DFT results

At the r²SCAN level, beta-SbO2 (space group C2/c) shows a square root of the a-axis mean-square displacement of Sb at 298 K of 0.066 Å, an rms displacement of Sb along the b axis at 298 K of 0.061 Å, a √⟨u_c²⟩ of Sb at 298 K of 0.067 Å, a square root of the a-axis mean-square displacement of O at 298 K of 0.078 Å, an rms displacement of O along the b axis at 298 K of 0.085 Å and a √⟨u_c²⟩ of O at 298 K of 0.077 Å. At the r²SCAN level, NiIn2S4 (nickel thioindate) (space group Imma) (600 K) shows a κ_ph ∥ a of 3.3 W m-1 K-1, a b-axis lattice thermal conductivity of 3.5 W m-1 K-1 and a LTC along the c-axis of 3.5 W m-1 K-1. According to r2SCAN+rVV10, CsYbCoS3 (space group Cmcm) (300 K) has a κ_L of 2.3 W m-1 K-1, a monoisotopic lattice thermal conductivity of 2.4 W m-1 K-1, a κ_lat (grain size 100 nm) of 1.8 W m-1 K-1, a lattice thermal diffusivity of 1.6 mm²/s, a heat capacity at constant volume (C_v) of 1.50 MJ/(m³ K) and an anharmonic linewidth/frequency (heat-capacity-weighted, %) of 1.4. According to r²SCAN, La2H4S (space group R-3m) (300 K) has a frequency at 50% cumulative lattice thermal conductivity for 100 nm grains of 103 cm^-1 and a frequency at 90% cumulative lattice thermal conductivity for 100 nm grains of 163 cm^-1. At the r²SCAN level, CaAu2O4 (space group I4_1/a) shows a Ca-projected mean phonon frequency of 191 cm^-1, an Au-projected mean phonon frequency of 161 cm^-1 and an O-projected mean phonon frequency of 462 cm^-1. At the r2SCAN + SOC level, InF2 (space group C2/c) shows a 900 K conductivity-to-relaxation-time ratio (undoped) of 0.0014 ×10¹⁸ per Ω m s. At the r2SCAN+rVV10 level, Mg2Al2Te2S3 (space group P-3m1) shows a mean on-site interatomic force constant (IFC) for Mg of 63 N/m, a mean on-site interatomic force constant (IFC) for Al of 179 N/m, a mean on-site interatomic force constant (IFC) for Te of 133 N/m and a mean on-site interatomic force constant (IFC) for S of 115 N/m. At the r2SCAN + SOC level, free holes in WN2 (tungsten dinitride) (space group Fd-3m) (remark: The undoped crystal's own electrons and holes change the coefficient by 10 μV/K or more up to 10¹⁸ per cm³ at 900 K, and the second set's often at heavier doping and lower temperature too. Those values hang on the gap, and on giving electrons and holes the same relaxation time. r2SCAN usually makes a gap too narrow. HSE06 gives these bands a gap of 1.36 eV) shows a thermoelectric power (TEP) at 900 K with doping of 1e+18 per cubic centimetre of 372 uV/K, a thermoelectric power (TEP) at 900 K with doping of 1e+19 per cubic centimetre of 522 uV/K, a thermoelectric power (TEP) at 900 K with doping of 1e+20 per cubic centimetre of 330 uV/K and a thermoelectric power (TEP) at 900 K with doping of 1e+21 per cubic centimetre of 136 uV/K. At the HSE06 + SOC level, AgHg2InS4 (space group I-42m) shows a conductivity-to-relaxation-time ratio (undoped, a direction, 600 K) of 0.00067 ×10¹⁸ per Ω m s, a conductivity-to-relaxation-time ratio (undoped, a direction, 900 K) of 0.024 ×10¹⁸ per Ω m s, an undoped electrical conductivity over relaxation time along the c axis at 600 K of 0.00069 ×10¹⁸ per Ω m s and an undoped electrical conductivity over relaxation time along the c axis at 900 K of 0.025 ×10¹⁸ per Ω m s. At the r2SCAN+U+rVV10 and HSE06 level, FeCl2·2H2O (space group C2/m) (remark: has imaginary modes) shows an ion-clamped dielectric constant of 2.80, an ε_ion of 4.60, a RI of 1.67, an optical birefringence of 0.106, a reflectivity below the band gap of 0.063 and an electronic polarizability of 9.75 Å³ per formula unit. When FeCl2·2H2O (C2/m) is measured, the refractive index is 1.703 (at 589 nm, greatest principal value). According to r²SCAN, Sc2TeO6 (scandium tellurate) (space group P321) (300 K) has a cubic anharmonicity of the forces at classical thermal amplitudes as a percentage of the harmonic term of 13, a percentage contribution of four-phonon processes to the scattering of heat-carrying phonons of 2 and a coherences' conductivity κ_C as a percentage of total lattice thermal conductivity of 7. At the r2SCAN+U level, FeB2O4 (space group P-1) (600 K) shows a median heat-carrier speed in the most thermally conductive direction of 3.5 km s⁻¹ and a median τ_ph (heat carriers, highest-κ direction) of 1.5 ps. According to r²SCAN, ordered Ge0.3125Si0.6875 (space group Cm) has a Ge-projected mean phonon frequency of 192 cm^-1 and a Si-projected mean phonon frequency of 336 cm^-1. According to HSE, BaSrVS4 (space group P2_1/m) has an ion-clamped dielectric constant of 5.19, a RI of 2.28, an optical birefringence of 0.191, a reflectivity below the band gap of 0.152 and an electronic polarizability of 25.2 Å³ per formula unit. At the r²SCAN level, Ca3Al3TaSi2O14 (space group P321) shows a piezoelectric stress coefficient e_33 maximized over crystal orientation of 0.31 C m⁻², a maximum d_33 over all directions of 3.4 pC/N, a maximum shear piezoelectric coefficient d of 9.6 pC/N, a magnitude of the piezoelectric charge constant under hydrostatic pressure of 0.0 pC/N, a maximum g_33 over all directions of 26.4 mV m/N and a largest electromechanical coupling k_t² of 0.5 %. According to r2SCAN+U, MnCr2GeSe6 (space group R3) (remark: without LO-TO splitting) has an ω_max(Γ) of 258 cm^-1. According to r2SCAN+U, Sr2NiTeO6 (space group I4/m) has a calculated bandgap energy of 2.96 eV. Measurements on Sr2NiTeO6 (C2/m) find a band gap of 3.71 eV (powder, 298 K, diffuse reflectance). According to r²SCAN, magnesium metasilicate post-perovskite (space group Cmcm) has a root-mean-square displacement of Mg along one axis at 298 K of 0.078 Å, a root-mean-square displacement of Si along one axis at 298 K of 0.051 Å and a root-mean-square displacement of O along one axis at 298 K of 0.058 Å. According to HSE06 + SOC, tetragonal indium(II) telluride (space group I4/mcm) has a carrier concentration n = p in the undoped material at room temperature of 5.4e+17 cm⁻³, a carrier concentration n = p in the undoped material at 600 K of 6.6e+18 cm⁻³ and a carrier concentration n = p in the undoped material at 900 K of 2e+19 cm⁻³. At the r²SCAN level, V2S3 (space group P-1) shows a square root of the a-axis mean-square displacement of V at 298 K of 0.084 Å, an rms displacement of V along the b axis at 298 K of 0.085 Å, a √⟨u_c²⟩ of V at 298 K of 0.093 Å, a square root of the a-axis mean-square displacement of S at 298 K of 0.080 Å, an rms displacement of S along the b axis at 298 K of 0.082 Å and a √⟨u_c²⟩ of S at 298 K of 0.081 Å. According to r2SCAN+rVV10, K3AuSe2 (space group R-3c) has a mean on-site interatomic force constant (IFC) for K of 31 N/m, a mean on-site interatomic force constant (IFC) for Au of 120 N/m and a mean on-site interatomic force constant (IFC) for Se of 89 N/m. According to HSE06 + SOC, conduction-band electrons in HfZnPN (space group R-3m) has a thermoelectric power (TEP) at 900 K with doping of 1e+18 per cubic centimetre of -153 uV/K, a thermoelectric power (TEP) at 900 K with doping of 1e+19 per cubic centimetre of -466 uV/K, a thermoelectric power (TEP) at 900 K with doping of 1e+20 per cubic centimetre of -288 uV/K and a thermoelectric power (TEP) at 900 K with doping of 1e+21 per cubic centimetre of -102 uV/K. According to r²SCAN, Ba3Al2F12 (space group Pnnm) (300 K) has a heat-carrier mean free path (median) of 8.1 nm, a median group velocity v_g of the heat carriers of 2.0 km s⁻¹ and a median τ of heat-carrying phonons of 3.7 ps. At the r2SCAN + SOC level, electrons in SrCrO4 (space group I41/a) shows a thermoelectric power (TEP) at 900 K with doping of 1e+18 per cubic centimetre of -816 uV/K, a thermoelectric power (TEP) at 900 K with doping of 1e+19 per cubic centimetre of -618 uV/K, a thermoelectric power (TEP) at 900 K with doping of 1e+20 per cubic centimetre of -420 uV/K and a thermoelectric power (TEP) at 900 K with doping of 1e+21 per cubic centimetre of -230 uV/K.